With r²SCAN+rVV10, we obtain for AuLaSrTe<sub>2</sub>S [Cmcm, no. 63] a volume per atom of 29 Å^3/atom.
Calculations on PuMnNa2Se4 [P2/m] with r2SCAN yield a volume per atom of 24 Å^3/atom.
Calculations on IrNi<sub>15</sub>Ge<sub>4</sub> [P4/mmm, no. 123] with r2SCAN yield a volume per atom of 11 Å^3/atom.
With r²SCAN+rVV10, we obtain for Ga<sub>3</sub>TlCl<sub>8</sub> [C2/m, no. 12] a volume per atom of 29 Å^3/atom.
With r2SCAN, we obtain for PtCe [Cmcm, no. 63] a volume per atom of 24 Å^3/atom. Experimentally, PtCe (Cmcm) has a volume of 23.78 Å³/atom (diffraction).
Calculations on Ir<sub>2</sub>MgSi [P4/mmm, no. 123] with r2SCAN yield a volume per atom of 14 Å^3/atom.
Calculations on CdNa<sub>6</sub>Ge<sub>2</sub> [C2/m, no. 12] with r2SCAN yield a volume per atom of 26 Å^3/atom.
Calculations on NiN2Se2 [C2/m] with r²SCAN+rVV10 yield a volume per atom of 20 Å^3/atom.
Calculations on RhAcTeO<sub>6</sub> [P312, no. 149] with r2SCAN yield a volume per atom of 14 Å^3/atom.
With r2SCAN, we obtain for Cu<sub>10</sub>ScSr [Pmmm, no. 47] a volume per atom of 15 Å^3/atom.
With r2SCAN, we obtain for Zr3Mn2In [P4/mmm] a volume per atom of 20 Å^3/atom.
With r²SCAN+U, we obtain for CoLi<sub>4</sub>GeO<sub>6</sub> [C2, no. 5] a volume per atom of 8 Å^3/atom.
With r²SCAN+rVV10, we obtain for MgAgAcTe<sub>3</sub> [P2<sub>1</sub>/m, no. 11] a volume per atom of 30 Å^3/atom.
With r2SCAN, we obtain for ScLaNaSbO<sub>6</sub> [Pc, no. 7] a volume per atom of 13 Å^3/atom.
With r²SCAN+rVV10, we obtain for CeHICl [P6<sub>3</sub>mc, no. 186] a volume per atom of 25 Å^3/atom.
With r²SCAN+rVV10, we obtain for TlGdTe2 [R-3m] a volume per atom of 35 Å^3/atom.